HfBa2O4 in I4/mmm
functional: CHGNet 0.3.0 (machine-learned potential)
elastic stiffness constant C44: 37.44 GPa
Hill-averaged Poisson ratio: 0.308
longitudinal acoustic velocity (polycrystalline average): 4.786 km/s
polycrystalline transverse sound velocity: 2.522 km/s
θ_D from elastic constants: 325.5 K

Mn6GaSn in P-6m2
functional: PET-OMat-S (machine-learned potential)
remark: not the ground state
elastic stiffness constant C44: 51.39 GPa
Hill-averaged Poisson ratio: 0.246
longitudinal acoustic velocity (polycrystalline average): 4.220 km/s
polycrystalline transverse sound velocity: 2.449 km/s
θ_D from elastic constants: 342.1 K

NiCo4Y in P-6m2
functional: SevenNet-0 (machine-learned potential)
elastic stiffness constant C44: 55.25 GPa

In2LaBO6 in R32
functional: MACE-MPA-0 (machine-learned potential)
elastic stiffness constant C44: 15.96 GPa
Hill-averaged Poisson ratio: 0.413
longitudinal acoustic velocity (polycrystalline average): 4.492 km/s
polycrystalline transverse sound velocity: 1.727 km/s
θ_D from elastic constants: 247.1 K

NiCo2Mn3 in P4/mmm
functional: SevenNet-l3i5 (machine-learned potential)
elastic stiffness constant C44: 121.0 GPa

Pt
functional: DFT (PBEsol)
elastic stiffness constant C44: 78.84 GPa
Hill-averaged Poisson ratio: 0.393
longitudinal acoustic velocity (polycrystalline average): 4.197 km/s
polycrystalline transverse sound velocity: 1.762 km/s
θ_D from elastic constants: 240.5 K
measured: C44 76.5 GPa (single crystal, 300 K), Poisson's ratio 0.38 (polycrystal, 295 K), longitudinal speed of sound 4.15 km/s, transverse speed of sound 1700 m/s (298 K, approximate typical value), Debye temperature 229 K

NiRu2 in P-3m1
functional: MACE-MPA-0 (machine-learned potential)
elastic stiffness constant C44: 100.9 GPa
Hill-averaged Poisson ratio: 0.272
longitudinal acoustic velocity (polycrystalline average): 6.212 km/s
polycrystalline transverse sound velocity: 3.479 km/s
θ_D from elastic constants: 488.4 K

Ag4Au in R-3m
functional: EAM (force field)
elastic stiffness constant C44: 26.39 GPa
Hill-averaged Poisson ratio: 0.369
longitudinal acoustic velocity (polycrystalline average): 3.512 km/s
polycrystalline transverse sound velocity: 1.599 km/s
θ_D from elastic constants: 208.9 K

AlGaInSb3 in P3m1
functional: PET-MAD-S 1.6+D3(BJ) (machine-learned potential)
elastic stiffness constant C44: 21.88 GPa
Hill-averaged Poisson ratio: 0.283
empirically estimated Vickers hardness: 3.681 GPa
longitudinal acoustic velocity (polycrystalline average): 3.929 km/s
polycrystalline transverse sound velocity: 2.161 km/s
θ_D from elastic constants: 229.3 K

InN
functional: PET-OMat-S (machine-learned potential)
elastic stiffness constant C44: 51.26 GPa
Hill-averaged Poisson ratio: 0.298
empirically estimated Vickers hardness: 8.401 GPa
longitudinal acoustic velocity (polycrystalline average): 5.391 km/s
polycrystalline transverse sound velocity: 2.893 km/s
θ_D from elastic constants: 381.0 K
measured: Vickers hardness 11.2 GPa, Debye temperature 660 K (wurtzite, calorimetric, calorimetry); InN (P63mc): C44 55 GPa (film, grazing-incidence inelastic x-ray scattering)

CaF2-type CoSi2
functional: DFT-LDA
elastic stiffness constant C44: 96.39 GPa
Hill-averaged Poisson ratio: 0.333
longitudinal acoustic velocity (polycrystalline average): 7.659 km/s
polycrystalline transverse sound velocity: 3.834 km/s
θ_D from elastic constants: 554.5 K
measured: C44 84 GPa (single crystal, 298 K, ultrasonic), Debye temperature 520 K (calorimetric, low-temperature specific heat)

Cu2Pt2Co3 in I4/mmm
functional: PET-OMat-S (machine-learned potential)
elastic stiffness constant C44: 108.6 GPa
Hill-averaged Poisson ratio: 0.310
longitudinal acoustic velocity (polycrystalline average): 4.759 km/s
polycrystalline transverse sound velocity: 2.497 km/s
θ_D from elastic constants: 357.0 K

ZrTaN2 in P-6m2
functional: MACE-MPA-0 (machine-learned potential)
elastic stiffness constant C44: 131.6 GPa
Hill-averaged Poisson ratio: 0.281
longitudinal acoustic velocity (polycrystalline average): 6.713 km/s
polycrystalline transverse sound velocity: 3.705 km/s
θ_D from elastic constants: 546.8 K

ordered Sr0.5Ca0.5ZrO3 in P4/mmm
functional: rigid-ion Morse (force field)
elastic stiffness constant C44: 65.51 GPa
Hill-averaged Poisson ratio: 0.272
longitudinal acoustic velocity (polycrystalline average): 8.147 km/s
polycrystalline transverse sound velocity: 4.558 km/s
θ_D from elastic constants: 623.8 K

SbBiSe2Te in R3m
functional: PET-OMAD-S+D3(BJ) (machine-learned potential)
elastic stiffness constant C44: 43.81 GPa
Hill-averaged Poisson ratio: 0.267

Ir5Pt3Si4 in P3m1
functional: MACE-MPA-0 (machine-learned potential)
elastic stiffness constant C44: 101.5 GPa
Hill-averaged Poisson ratio: 0.353
longitudinal acoustic velocity (polycrystalline average): 4.248 km/s
polycrystalline transverse sound velocity: 2.022 km/s
θ_D from elastic constants: 274.6 K